Simulation summary

Experiment gives LiNiPO4 (Pnma) an optical gap of 5.1 eV (powder, main absorption edge in diffuse reflectance). HSE06 gives LiNiPO4 (space group Cmcm) a calculated electronic band gap of 5.05 eV.
HSEsol gives Cs₂CuSbBr₆ (space group Fm3̄m) an atomic volume of 31.8 Å^3/atom.
r2SCAN predicts that CsZnMnF6 (space group Imma) has a calculated min. direct gap of 1.13 eV.
r2SCAN+rVV10 predicts that PbAu₂S₂ (space group P4₁2₁2) has an atomic volume of 23.8 Å^3/atom.
In experiments on Pb2ScNbO6 (alloy, Pm-3m), the band gap is 3.2 eV (optical absorption edge). HSE06 predicts that rhombohedral PSN (space group R3) has a calculated electronic band gap of 3.84 eV.
HSE06 predicts that potassium chromite (space group R3̄m) has a calculated min. direct gap of 4.92 eV.
r2SCAN+rVV10 predicts that SrBiS₂F (space group P4/nmm) has a theoretical density of 5.58 g/cm3, a decomposition energy (negative if stable) of -6 meV atom⁻¹ and a cohesive energy Ec of 4.33 eV atom⁻¹.
DD-RSH-CAM gives (NH4)2S4 (space group C2) a calculated electronic band gap of 4.54 eV.
r2SCAN gives K2NiP2 (space group Pnma) a ΔHf of -0.49 eV atom⁻¹.
r2SCAN gives KAlICl₃ (space group Pna2₁) an atomic volume of 32.3 Å^3/atom.
r2SCAN gives V4ReGaC4 (space group P-6m2) a ΔHf of -0.48 eV atom⁻¹.
RPBE predicts that Cu₃MoO₆ (space group P1) (compare: mixture) has a volume calculated with the RPBE functional of 12.63 Å^3/atom, an energy of formation E_f at the RPBE level of -0.900 eV atom⁻¹ and a maximum local magnetic moment (RPBE) of 0.49 μ_B.
r2SCAN predicts that LiPdRhF₆ (space group P3̄1c) has a magnetic moment per atom of 0.00 μ_B/atom.
r2SCAN predicts that Ti₆P₂N (space group C2/m) has an atomic volume of 13.8 Å^3/atom.
r2SCAN gives NiPd₂Zn (space group I4/mmm) a theoretical density of 10.41 g/cm3, a decomposition energy (negative if stable) of 77 meV atom⁻¹, a cohesive energy Ec of 3.86 eV atom⁻¹ and a density of states at the Fermi energy of 0.94 per eV per atom.
r2SCAN gives Ti₃Rh₂In₃ (space group P6̄2m) a theoretical density of 8.19 g/cm3, a decomposition energy (negative if stable) of -22 meV atom⁻¹, a cohesive energy Ec of 4.57 eV atom⁻¹ and a density of states at the Fermi energy of 0.41 per eV per atom.